CrFe5Al2 (space group I4/mmm) | GGA-PBEsol | a-axis lattice constant 3.938 Å | c-axis length 11.32 Å | ρ 7.284 g/cm³ | nearest-neighbor distance averaged over all atoms 2.404 Å
PdSn3 (space group Cmce), +1% biaxial strain in the (001) plane | r²SCAN | a-axis lattice constant 17.50 Å | b lattice parameter 6.574 Å | c-axis length 6.486 Å | ρ 8.235 g/cm³ | nearest-neighbor distance averaged over all atoms 2.817 Å | shortest Pd–X distance (X in the first shell) 2.804 Å [expt.: PdSn3 (Cmce): a = 17.147, b = 6.458, c = 6.488 Å (diffraction, on the paper's own axes)]